Calculated properties

formula; space group; system; functional; remark; result; observed
PdIn; Pm3̄m; -; DFT (LDA); -; magnetic moment per atom 0.0 μ_B/atom; -
Ba₂SrBeO₄; P2₁/m; (111̄) surface; r2SCAN+rVV10; "about 1.3 eV more on a face of like energy; the crystal distorts in a learned potential"; "EA (semi-local DFT) -0.31 eV; depth of the valence band maximum below the vacuum level in semilocal DFT 2.59 eV"; -
TaSiSe; P4/nmm; -; r2SCAN+rVV10; -; magnetic moment per atom 0.0 μ_B/atom; -
CaZnZrF8; I-4; -; DFT-HSE06; -; calculated band gap Eg 8.4 eV; -
Ti₆Ni₁₇Ge₄Si₃; Fmm2; -; DFT-r2SCAN; -; volume per atom 12 Å³/atom; -
Rb₄NaVWO₄F₈; Cm; -; DFT-HSE06; -; "calculated minimum direct band gap 4.91 eV; bandgap calculated with spin–orbit coupling (SOC) 4.87 eV"; -
KMo2O5; P-1; -; r2SCANh; -; formation energy from the elements -2.0 eV/atom; -
MoTe5O18; Pc; (010) surface; HSE06, as a correction to r2SCAN+rVV10; -; "HSE06 ionization potential 11.02 eV; hybrid-functional (HSE06) electron affinity at the most stable facet 7.94 eV"; -
AgBF4; I-4; -; DFT-r2SCAN; -; volume per atom 12 Å³/atom; AgBF4 (Pnma): volume 12.09 Å³/atom (diffraction)
Mg10Mn3O16; C2/m; -; r2SCAN+U; -; "maximum local magnetic moment 2.65 Bohr magnetons; magnetic polarization J 0.00 T; energy advantage of parallel spin alignment over the best alternative arrangement -1 meV per magnetic atom"; -
NaNbS₆; Cc; -; r2SCAN+rVV10; -; formation energy from the elements -0.8 eV/atom; -
LaCo₂B₂C; I4/mmm; -; r2SCAN+rVV10; -; "maximum local magnetic moment 1.19 Bohr magnetons; magnetic polarization J 0.00 T; absolute spin polarisation at the Fermi level 0.00 %; energy advantage of parallel spin alignment over the best alternative arrangement -36.9 meV per magnetic atom"; -
phenakite-type Be₂GeO₄; -; -; DFT-r2SCAN; -; formation energy from the elements -2.5 eV/atom; -
C14 ZrAl2; P63/mmc; -; OFR2; -; density ρ 4.62 g/cm^3; density 4.561 g/cm³ (X-ray density)
Ba₃CdFe₄(SO₄)₈; P1; -; r2SCAN+U; -; "density ρ 3.88 g/cm^3; decomposition energy ΔEd (compound minus competing phases) 36 meV atom⁻¹"; -
In₁₂Ga₁₁Ge₂P₂₃; P3m1; -; r2SCANh; -; magnetic moment per atom 0.0 μ_B/atom; -
Hf2Ru; P-3m1; neutral Hf vacancy; DFT-PBEsol; -; ΔM_tot per vacancy 0.00 Bohr magnetons; -
double perovskite Ca₂ScOsO₆; -; -; DFT-r2SCAN; -; formation energy from the elements -2.8 eV/atom; -
RbKSe; F4̄3m; -; DFT-r2SCAN; -; volume per atom 41 Å³/atom; -
Rh₂Ge₃Te₂Se; P1̄; -; r2SCAN+rVV10; -; calculated band gap Eg 0.0 eV; -
Sc₃Te₃Se; I4₁32; -; r2SCAN+rVV10; -; magnetic moment per atom 0.0 μ_B/atom; -
Co2GaGeSb; P3m1; -; DFT-r2SCAN; -; "density ρ 8.50 g/cm^3; cohesive energy 3.67 eV/atom; total DOS at the Fermi energy 0.531 per eV per atom"; -
Ni37Os2O40; P-1; (001) surface, on: cation; r2SCAN+U; with the H2O split; "H₂O adsorption energy at a metal or metalloid cation site -0.99 eV; ΔΔE_ads(CO − H₂O) at a metal/metalloid ion site -2.62 eV"; -
TaPd₃; Pmmn; (101) surface; DFT-r2SCAN; -; surface formation energy 2.1 J m⁻²; -
SrBe₄SnO₇; F4̄3m; -; r2SCAN+rVV10; -; "G 127 GPa; elastic modulus (E) 314 GPa"; -
MgMnFeH₆; F4̄3m; -; r2SCANh; -; volume per atom 7 Å³/atom; -
Cu₁₆Ta₃Nb₁₂WO₄₈; C2; -; DFT-r2SCAN; -; "G 28 GPa; elastic modulus (E) 70 GPa"; -
CsSc₃Zr₂N₆; P3̄m1; -; DFT-r2SCAN; -; magnetic moment per atom 0.0 μ_B/atom; -
CuNbO₃; C2/m; (001) surface; DFT-r2SCAN; on (001), with the saddle 0.09 eV below the gas; Ea(H₂(g) dissociative adsorption, r2SCAN) 0 eV; -
ThTaN₃; Pm3̄m; (100) surface; DFT-r2SCAN; perhaps lowered by a distortion; surface formation energy 0.9 J m⁻²; -
HfV₂N₃; Immm; -; DFT-r2SCAN; -; formation energy from the elements -1.5 eV/atom; -
W2Si; P42/mnm; -; DFT-r2SCAN; -; volume per atom 14 Å³/atom; -